Within PBEsol, K3Ag3As2 (space group R-3m) is found to have a formation energy from the elements of -0.3 eV/atom.
Within HSE06, a 2D sheet of CrSeI (space group Pmmn, no. 59) (number of layers: 1) is found to have a net magnetic moment μ of 1.0 μB/atom.
The (100) surface of Mg2In5Bi (space group Pbam) (10.2 Å film) was studied in PBEsol (remark: doubtful: the cells may differ in a second way, such as a distortion that only some of them made, so their differences needn't come from the stated change), where its surface formation energy equals 0.5 J/m².
Within N12, a film, in (101) orientation, of TaAs₂ (thickness of about 10 Å, with substitution of the outermost As by P) is found to have an electronic density of states near the Fermi level (within about 0.2 eV) of 0.456 states/eV per atom.
Within HSE06, SrLaCoH₆ (space group F4̄3m, no. 216) is found to have an electronic density of states near the Fermi level (within about 0.4 eV) of 0.005 states/eV per atom and a largest single-site spin moment (m_max) of 1.657 Bohr magnetons.
Titanium at the hafnium position in HfPd₃ (space group Pm3̄m, no. 221) (on 1 of 8 sublattice sites) was studied in vdW-DF2 (remark: doubtful: the average over energy may be far from the value at the Fermi level itself, and can even change the other way), where its electronic density of states near the Fermi level (within about 0.4 eV) equals 0.289 states/eV per atom.
Au substituting for Ru in Ta2Ru (space group P-3m1) (1 in 12) was studied in r2SCAN+SOC (remark: doubtful: it includes the strain energy of another functional's geometry), where its substitution energy E_sub equals 1.8 eV.
The (100) surface plane of Pd₈AgZn₂ (space group C2/m, no. 12) (13.1 Å thick layer) was studied in r2SCAN, where its vacuum work function equals 4.7 eV.
Neutral selenium on the sulfur site (site 3 of 4) in W₃MoS₄Se₂Te₂ (space group P3m1, no. 156) (48-site supercell, all Δμ = 0 relative to the elemental phases) was studied in HSE06+D3(BJ) (remark: doubtful: it includes the strain energy of another functional's geometry), where its formation enthalpy equals 0.3 eV.
Within PBEsol, the (100) surface plane of CaLa₂ThN₄ (space group I4/mmm, no. 139) (7.7 Å thick layer) is found to have a surface formation energy of 0.8 J/m².
Tungsten at the aluminum position in Nb₂AlC MAX phase (on 1 of 8 sublattice sites) was studied in PET-OMat-S (machine-learned potential), where its substitution energy E_sub equals 1.8 eV.
Within r2SCAN, Y₂Cu₂Ga (space group Immm, no. 71) is found to have a lattice constant a of 4.183 Å, a cell parameter along the b axis of 5.452 Å, a lattice constant c of 8.574 Å, a density ρ of 6.362 g/cm^3, a mean nearest-neighbor separation of 2.706 Å and a shortest interatomic distance d_min of 2.526 Å.
The (110) surface of BaAg2SiSe2Te2 (space group Fmm2) (7.3 Å film) was studied in r2SCAN, where its ionization potential equals 5.3 eV.
A film, in (110) orientation, of W₂IrRh (thickness of about 8 Å, with substitution of the outermost Rh by Co) was studied in r2SCAN (remark: doubtful: the cell isn't fully relaxed), where its net magnetic moment μ equals 0.2 μB/atom.
Within r2SCAN+D3(BJ), Cu₂SiGeO₆ (space group Pmm2, no. 25) is found to have an electronic density of states near the Fermi level (within about 0.4 eV) of 0.396 states/eV per atom.
The (100) surface plane of FePt₄Ni₃ (space group I4/mmm, no. 139) (5.7 Å thick layer) was studied in PBEsol, where its vacuum work function equals 5.3 eV.
Within mBEEF, Ta₂Pd₄AgHg₂ (space group C2/m, no. 12) (remark: doubtful: it includes the strain energy of another functional's geometry) is found to have an energy relative to the composition-weighted average of Ta₂Pd₄Hg₃ and Ta₂Pd₄Ag₃ in their C2/m forms of 1.200 meV atom⁻¹.
Within HSE06, a neutral vacant titanium site in Ta₂WTiC₄ (space group Cmmm, no. 65) (supercell of 32 atoms) is found to have an electronic density of states near the Fermi level (within about 0.4 eV) of 0.266 states/eV per atom.
Within LDA, a neutral P vacancy (7-fold site) in MgAuP (space group P3m1) (24-atom cell) (remark: doubtful) is found to have an electronic density of states near the Fermi level (within about 0.4 eV) of 0.203 states/eV per atom.
Within HISS, the (100) surface plane of Pd₈SbSe₂ (space group C2/m, no. 12) (7.0 Å thick layer) is found to have an electronic density of states near the Fermi level (within about 0.2 eV) of 0.247 states/eV per atom.
Bismuth at the tin position in a sheet of ordered Sn₀.₅Ge₀.₅Se₂ (on 1 of 4 sublattice sites) was studied in r2SCAN, where its lattice constant a equals 6.459 Å, its cell parameter along the b axis equals 7.524 Å, its geometric thickness (center to center of the outermost atoms) equals 3.171 Å, its ⟨d⟩ from the doped site to its 6 NNs equals 2.828 Å and its relative variation of the area per atom equals 1.167 %.
Within PBEsol, the (112̄0) surface plane of Y₄SeS₂ (space group R3̄m, no. 166) (9.6 Å thick layer) is found to have a vacuum work function of 2.9 eV.
Barium at the rubidium position (next to 4 Au and 2 Br) in Rb₃AuBr₂ (space group I4/mmm, no. 139) (on 1 of 15 sublattice sites) was studied in r2SCAN+D3(BJ) (remark: doubtful), where its substitution energy E_sub equals -0.6 eV.
Within r2SCAN, nitrogen at the boron position in ZrFe₃B₂ (space group P6/mmm, no. 191) (on 1 of 12 sublattice sites) (remark: doubtful: it includes the strain energy of another functional's geometry) is found to have a substitution energy E_sub of 1.0 eV.
The (112̄0) surface plane of CaRuO₃ (space group R3̄c, no. 167) (5.5 Å thick layer) was studied in PBEsol, where its mean nearest-neighbor separation equals 1.986 Å, its distance between the top and bottom atomic planes of the slab equals 4.855 Å and its shortest interatomic distance d_min equals 1.846 Å.
monoclinic LaVO₄ was studied in DSH, where its calculated maximum gap around the Fermi energy equals 6.815 eV and its calculated HOMO-LUMO gap equals 6.815 eV. When LaVO4 (P21/c) is measured, the band gap is 3.5 eV (monoclinic monazite, powder).
The (112̄0) surface plane of HgZn₂S₂Se (space group R3m, no. 160) (9.8 Å thick layer) was studied in Stillinger-Weber (force field), where its surface formation energy equals 0.8 J/m².
A neutral vacant tin site (site 3 of 3) in Sr₂MgGa₃Sn₄ (space group P4̄m2, no. 115) (30-site supercell, all Δμ = 0 relative to the elemental phases) was studied in PBEsol (remark: doubtful: a label or description may not fit the structure that was computed), where its formation enthalpy equals 0.6 eV.
Within HSE06, Ca₂RhNi₃Sb₄ (space group C222, no. 21) is found to have an electronic density of states near the Fermi level (within about 0.4 eV) of 0.419 states/eV per atom.
Within SCAN+rVV10, a neutral Ta-on-Al antisite (12-fold site) in TaCoAl5 (space group P4/mmm) (28-atom cell) is found to have an electronic density of states near the Fermi level (within about 0.4 eV) of 0.440 states/eV per atom.
Within LDA, a 2D sheet of AsP₃ (space group Pm, no. 6) (4L) (remark: doubtful) is found to have a vacuum work function of 4.5 eV.
Within r2SCAN, a (010) film of TiV6Mo5 (about 13 Å thick ({110} on the underlying cubic axes)) is found to have a vacuum work function of 4.8 eV.